* NaV₂O₄ (#15): vdW-DF3-opt2 volume 11.2 Å³ per atom; vs measured: volume = 11.58 Å³/atom (293 K, diffraction)
* Na₂B₈O₁₃ (#14): HSE06 hybrid DFT formation energy -2.50 eV per atom; vs measured: formation enthalpy = -5902.8 kJ/mol (298 K)
* orthorhombic CsPbBr₃, using the r2SCAN-rVV10 relaxed structure: G₀W₀@PBE calculated least direct gap 3.44 eV
* SrCd₂Sb₂ (#164): r2SCAN-L lattice constant a 4.770 Å, lattice constant c 7.870 Å; vs measured: a = 4.709, c = 7.822 Å (diffraction)
* Na₂SO₄-V: revPBE+D3 (remark: of the electrons alone, at long wavelengths) refractive index 1.50, birefringence 0.0147; vs measured: refractive index = 1.464 (at 589 nm, single value), size of the birefringence = 0.015 (thenardite, single crystal, at 589 nm)
* NbAu₂ (#191): BEEF-vdW formation energy -0.06 eV per atom
* Ba3MgNb2O9 (P-3m1): r2SCAN+D3 electronic permittivity 4.50
* rock-salt PbSe: r2SCAN meta-GGA volume 29.5 Å³ per atom; vs measured: volume = 28.67 Å³/atom (298 K, diffraction)
* A15 Nb₃Pb (#223): optB88-vdW lattice constant a 5.366 Å; vs measured: a = 5.333 Å (diffraction)
* rock-salt MgO, r2SCAN-optimized structure: QSGW with the vertex calculated band gap 8.73 eV; vs measured: band gap = 7.77 eV (rocksalt, 300 K)
* UB₄ (#127): B3LYP spin moment of U 2.12 μB
* Tl₆SeI₄ (#128): AM05 volume 38.9 Å³ per atom; vs measured: volume = 37.04 Å³/atom (diffraction)
* Ruddlesden–Popper Sr₃Ti₂O₇: r2SCAN+D3 volume 12.8 Å³ per atom; vs measured: volume = 12.92 Å³/atom (diffraction)
* theta-CuAl2 (I4/mcm): vdW-DF-cx elastic constant C33 198 GPa, elastic constant C44 25.8 GPa, elastic constant C66 49.7 GPa
* Tm2S3 (Ia-3): OFR2 lattice constant a 12.393 Å; vs measured: a = 12.489 Å (diffraction)
* heazlewoodite (Ni₃S₂): optB86b-vdW volume 13.2 Å³ per atom; vs measured: volume = 13.50 Å³/atom (diffraction)
* orthorhombic LaScO₃ (#62): MS2 volume 13.2 Å³ per atom; vs measured: volume = 13.31 Å³/atom (diffraction)
* NiWO4 (P2/c): PBE+U lattice constant a 4.685 Å, lattice constant b 5.751 Å, lattice constant c 4.985 Å, cell angle β 90.28 degrees; vs measured: a = 4.599, b = 5.661, c = 4.907 Å (powder, on the paper's own axes)
* Bi₄O₃(BO₃)₂ (#14): BLYP volume 14.8 Å³ per atom; vs measured: volume = 13.55 Å³/atom (diffraction)
* Ba5In4Te4S7 (Imm2), on the r2SCAN+rVV10 structure: r2SCAN with spin-orbit coupling calculated band gap 1.61 eV; vs measured: band gap = 2.13 eV (optical absorption edge)
* GaV4S8 (F-43m): r2SCAN0 calculated least direct gap 2.58 eV; vs measured: band gap = 0.26 eV (cubic lacunar spinel, single crystal, 300 K, infrared reflectivity)
* BaIn₂O₄ (#14): revTPSS calculated band gap 1.33 eV; vs measured: band gap = 2.8 eV (monoclinic, powder, diffuse reflectance)
* 2-MnP₄ (#2): revPBE+D3 lattice constant a 5.028 Å, lattice constant b 5.721 Å, lattice constant c 5.770 Å, cell angle α 107.48 degrees, cell angle β 115.96 degrees, cell angle γ 93.99 degrees; vs measured: a = 5.861, b = 5.104, c = 5.836 Å (diffraction, on the paper's own axes)
* Ba₂SmInTe₅ (#36): DFT (PBE) lattice constant a 4.605 Å, lattice constant b 20.657 Å, lattice constant c 14.284 Å; vs measured: a = 4.535, b = 20.151, c = 14.086 Å (153 K, diffraction, on the paper's own axes)
* orthorhombic CaZrO3 (Pnma): RPBE bulk modulus 140 GPa; vs measured: bulk modulus = 154 GPa (GdFeO3-type perovskite, isothermal, from high-pressure compression)
* scheelite-type CaMoO4 (I41/a): revPBE+D3 static dielectric constant 11.7; vs measured: static permittivity = 10.79 (scheelite, tetragonal, ceramic, microwave dielectric measurement)
* fcc Ca (#225): LAK elastic constant C33 23.9 GPa, elastic constant C44 19.1 GPa, elastic constant C66 19.1 GPa; vs measured: C44 = 14 GPa (single crystal)
* Co2Si (Pnma): RPBE lattice constant a 4.933 Å, lattice constant b 3.742 Å, lattice constant c 7.081 Å; vs measured: a = 4.906, b = 3.729, c = 7.09 Å (powder, Guinier X-ray diffraction, on the paper's own axes)
* FeGa₃ (#136): HSEsol calculated least direct gap 1.52 eV
* 2H-GaS: DFT-LDA static dielectric constant 8.9; vs measured: static permittivity = 8.63 (average over crystal directions)
* Cr₃B₄ (#71): r2SCANh lattice constant a 2.920 Å, lattice constant b 3.108 Å, lattice constant c 12.915 Å; vs measured: a = 2.949, b = 2.992 Å (powder, X-ray diffraction, on the paper's own axes)
* rock-salt CsF: HSEsol isotropic shear modulus 11.0 GPa, isotropic Young's modulus 29.1 GPa, isotropic Poisson's ratio 0.317, elastic constant C11 50.4 GPa, elastic constant C12 14.4 GPa, elastic constant C13 14.4 GPa; vs measured: shear modulus = 9.61 GPa (NaCl structure, polycrystal, 298 K, Voigt-Reuss-Hill average of single-crystal constants, from single-crystal elastic constants), Young's modulus = 25.41 GPa (NaCl structure, polycrystal, 298 K, Voigt-Reuss-Hill average of single-crystal constants, from single-crystal elastic constants), Poisson's ratio = 0.323 (NaCl structure, polycrystal, 298 K, Voigt-Reuss-Hill average of single-crystal constants, from single-crystal elastic constants), C11 = 50.8 GPa (300 K), C12 = 13.8 GPa (NaCl structure)